Br6 Ge1 Na2 Sr1 [R3] by PET-OMAD-S (machine-learned potential) → lowest zone-center optical phonon frequency (negative if imaginary) 44.57 1/cm
ScGeSe3 [R-3] by rVV10 → effective mass of electrons 1.01 m_e
AlSiS [R-3m] by DD-PBE0 → theoretical direct band gap 2.315 eV
Co1 Cs2 F1 S2 [P-3m1] by DFT (LDA) → effective mass of electrons 0.88 m_e
LuAgO [P4/nmm] by DFT-PBEsol → lowest zone-center optical phonon frequency (negative if imaginary) 41.97 1/cm
La2 O2 Sb1 [I4/mmm] by SevenNet-l3i5 (machine-learned potential) → volume per atom 23.2 Å3/atom
Pd1 Ru4 Si5 [P4/mmm] by DFT (r2SCAN) → cell length a 2.918 Å, unit-cell parameter c 14.89 Å, mass density 8.526 g cm⁻³, ⟨d_NN⟩ 2.533 Å
Ni1 S6 Ta2 [P42/mnm] by HSE12 (remark: doubtful) → theoretical band gap E_g 0.80 eV
Cu2CoCrO4 [C2/m], +2.4% biaxial strain in the (001) plane by DFT (r2SCAN) (remark: doubtful: the run may have ended in a false, metastable or unconverged electronic or spin state) → magnetic moment per atom 0.25 μB/atom
Pd7In [Fm-3m] by hybrid DFT (HSE06) (remark: doubtful) → density of states within about 0.2 eV of the Fermi energy 0.941 states/eV per atom
Ag1 Ti1 [P-6m2] by MACE-MPA-0 (machine-learned potential) → formation energy per atom 0.02 eV atom⁻¹; vs measured: Ag1 Ti1 (P4/nmm): formation enthalpy -3.199 kJ/mol (powder, direct synthesis calorimetry)
Si1 W1 [P213] by rev-vdW-DF2 → volume per atom 14.5 Å3/atom
Ni2 Sn3 [P63/mmc] by DFT (r2SCAN) → C33 183.2 GPa, C44 61.75 GPa, Poisson's ratio (Hill) 0.295, longitudinal wave velocity of the polycrystalline aggregate 4.558 km/s, transverse elastic wave velocity in the polycrystal 2.457 km/s, Debye characteristic temperature from elastic data 307.5 K
Ag1 O2 Sr1 [P4/mmm] by DFT (LDA) → volume per atom 14.0 Å3/atom
Ag2 La1 Pd1 [R3m], at the lattice parameters of LaPdCu2 by hybrid DFT (HSE06) → density of states within about 0.2 eV of the Fermi energy 0.346 states/eV per atom, mean Fermi speed 6.612 10⁵ m/s
Cs6 O1 S1 Te1 [P3m1] by MACE-MPA-0 (machine-learned potential) → volume per atom 41.9 Å3/atom